Computed values

formula  symmetry  system  method  average volume per atom [Å³/atom]  experiment
Cd6S3Se2Te  Cm  -0.8% axial strain in the [010] direction  PBEsol  27.3  -
AuSn8Sb  C222  +3% biaxial strain parallel to (100)  PBE  29.1  -
CaLa2S4 (calcium lanthanum sulfide)  I-42d  -  r2SCAN  23.6  -
InBPAs  Pmm2  -  PBE  19.4  -
Ga3Nb3N8  Pm  +1% biaxial strain in the (100) plane  PBE  14.5  -
HfSnO4  Cmmm  -  rSCAN  12.2  -
GeSb2Te4 (GST124)  I-4m2  at p = 3 GPa  PBEsol  29.0  -
InGaN2  P3m1  at p = 9 GPa  PBEsol+D3  12.7  -
YScSi2O7  C2  -  r2SCAN  12.2  -
orthorhombic perovskite potassium niobium oxide  -  -  optB88-vdW  13.2  volume = 12.94 Å³/atom (diffraction)
BN  Fmm2  +3% biaxial strain in the (010) plane  GFN1-xTB (tight binding)  9.8  unstrained BN (F-43m): volume = 5.91 Å³/atom (diffraction)
CdZnSeTe  I-4m2  -  PBE  29.7  -